Formula, Symmetry, System, Theory, Remark, Result, measured
MgPd₅AlGa, "I4mm, No. 107", -, hybrid DFT (HSE06), doubtful: it includes the strain energy of another functional's geometry, ΔE_f -0.88 eV per atom, -
layered LiCrO2, R-3m, -1.6% uniaxial strain along [0001], DFT (r2SCAN), not the ground state, cell volume per atom 8.7 A^3/atom, unstrained LiCrO2 (R-3m): volume = 8.76 Å³/atom (diffraction)
Rb₂ZnF₂I₂, "I4/mmm, No. 139", -, DD-r2SCANH, -, calculated VBM–CBM gap 5.22 eV, -
VIr4Ni3, I4/mmm, -, DFT-PBEsol, -, elastic constant C33 396.5 GPa; elastic constant C44 188.8 GPa; Voigt-Reuss-Hill Poisson ratio ν_VRH 0.290; isotropic aggregate V_P 5.540 km s⁻¹; shear sound speed (polycrystalline) 3.012 km s⁻¹; Debye temperature derived from elastic moduli 430.4 K, -
ZnAl₂B₆, "P6/mmm, No. 191", "P6/mmm ordering, 42% unlike pairs", SevenNet-0 (machine-learned potential), -, energy measured from that of the P6/mmm ordering with an unlike-pair fraction of 50% -8.672 meV per atom, -
Ru₂AgCu₄, "R3m, No. 160", under biaxial strain of +1.5% in the (0001) plane, DFT-PBEsol, -, D(E) averaged from about 0.2 eV below to about 0.2 eV above E_F 0.871 states/eV per atom; strain-induced change in total energy 6.957 meV per atom; mean in-plane normal stress in the tension-positive convention 5.682 GPa, -
C₈H₁₈N₂Se₄, "C2/m, No. 12", -, r2SCAN+D3(BJ)-ATM, -, reciprocal of the direction-averaged inverse hole effective mass 2.356 m_e, -
CdSnSTe, I-4m2, -, DFT (r2SCAN), -, ΔE_f -0.38 eV per atom, -
α-CO, "P2₁3, No. 198", -, rev-vdW-DF2, -, cell volume per atom 21.1 A^3/atom, -
CClN, I4mm, at 1.5 GPa, DFT (LDA), -, calculated E_g^dir 4.987 eV, -
Ti₄Co₈Sn₃Si, "R3̄m, No. 166", -, DFT (r2SCAN), -, D(E) averaged from about 0.4 eV below to about 0.4 eV above E_F 0.231 states/eV per atom; max. atomic spin moment m_s 1.235 μB, -
YPdP, "P6̄m2, No. 187", -, hybrid DFT (HSE06), -, D(E) averaged from about 0.2 eV below to about 0.2 eV above E_F 0.240 states/eV per atom; mean magnitude of the group velocity on the Fermi surface 6.548 10⁵ m/s, -
4H-Ag, -, "uniaxial strain ∥ [0001]: -3%, transverse dimensions constant", SCC-DFTB (tight binding), "doubtful: the k-mesh, or the interpolation on it, may be too coarse", "strain-induced change in total energy 8.406 meV per atom; uniaxial stress (+ tensile, − compressive) -4.532 GPa", -
C₆H₁₂, "P2₁/c, No. 14", at 2 GPa, vdW-DF-cx, -, average electron effective mass 1.48 m_e, -
UAu2Sn, R-3m, +1.5% uniaxial strain along [1-100], DFT (r2SCAN), -, calculated VBM–CBM gap 0.00 eV, -
Ge2ZrTiO6, Pm, on the lattice of Ge2HfZrO6, SOGGA11-X, -, calculated E_g^dir 5.706 eV, -